{"formula": "Cu2O(SO4)", "sg": "C2/m", "xc": "PBE+D3", "lattice constant a [Å]": 9.379, "lattice constant b [Å]": 6.352, "lattice constant c [Å]": 7.715, "cell angle β [degrees]": 122.51, "expt.": "a = 9.355, b = 6.312, c = 7.628 Å (monoclinic dolerophanite, C2/m setting, x-ray diffraction, on the paper's own axes)"}
{"formula": "zircon-type HoPO4", "xc": "HSEsol", "elastic constant C33 [GPa]": 408, "elastic constant C44 [GPa]": 82.6, "elastic constant C66 [GPa]": 19.7}
{"formula": "perovskite LaInO3", "xc": "HSE", "formation energy [eV/atom]": -2.6}
{"formula": "cubic Laves phase GdPt2", "xc": "BLYP", "volume [Å³/atom]": 20, "expt.": "volume = 18.54 Å³/atom (diffraction)"}
{"formula": "CaSiN2", "sg": "Pbca", "xc": "r²SCAN", "volume [Å³/atom]": 12, "expt.": "volume = 12.11 Å³/atom (150 K, diffraction)"}
{"formula": "sulvanite (Cu3VS4)", "xc": "SCAN", "lattice constant a [Å]": 5.356, "expt.": "a = 5.38 Å (H2_4, diffraction)"}
{"formula": "Cs2SnP2Se6", "sg": "P21/c", "case": "on the r2SCAN+rVV10 structure", "xc": "LC-ωPBE", "calculated band gap [eV]": 7.4, "expt.": "band gap = 2.06 eV (monoclinic)"}
{"formula": "beta-Ti3Au", "sg": "Pm-3n, no. 223", "xc": "revPBE", "lattice constant a [Å]": 5.141, "expt.": "a = 5.096 Å (diffraction)"}
{"formula": "FeCr2O4", "sg": "Fd-3m", "xc": "vdW-DF-cx", "bulk modulus [GPa]": 191, "expt.": "bulk modulus = 184.8 GPa (normal spinel, literature compression study)"}
{"formula": "defect chalcopyrite HgGa2Se4", "xc": "HSE", "lattice constant a [Å]": 5.810, "lattice constant c [Å]": 10.911, "expt.": "a = 5.7 Å"}
{"formula": "body-centered tetragonal NbO2", "sg": "I41/a, no. 88", "xc": "r²SCAN", "formation energy [eV/atom]": -2.8, "expt.": "formation enthalpy = -812 kJ/mol (298 K)"}
{"formula": "hcp Er", "xc": "optB88-vdW", "remark": "4f moments left out", "magnetic moment [μB/atom]": 0.0, "expt.": "saturation moment per atom = 9.1 μB (low-temperature saturation magnetization)"}
{"formula": "demicheleite-(Br) (BiSBr)", "sg": "Pnma, no. 62", "xc": "r²SCAN", "lattice constant a [Å]": 8.372, "lattice constant b [Å]": 4.080, "lattice constant c [Å]": 10.128, "expt.": "a = 8.155, b = 4.064, c = 9.86 Å (powder X-ray diffraction, on the paper's own axes)"}
{"formula": "KTP-type RbTiO(PO4)", "xc": "r²SCAN", "elastic constant C66 [GPa]": 48.1}
{"formula": "rock-salt HfN", "sg": "Fm-3m, no. 225", "xc": "RPBE", "lattice constant a [Å]": 4.574, "expt.": "a = 4.52 Å (fcc)"}
{"formula": "Ba9 O30 Sr1 Ti10", "sg": "P4, no. 75", "xc": "PBE0", "volume [Å³/atom]": 13}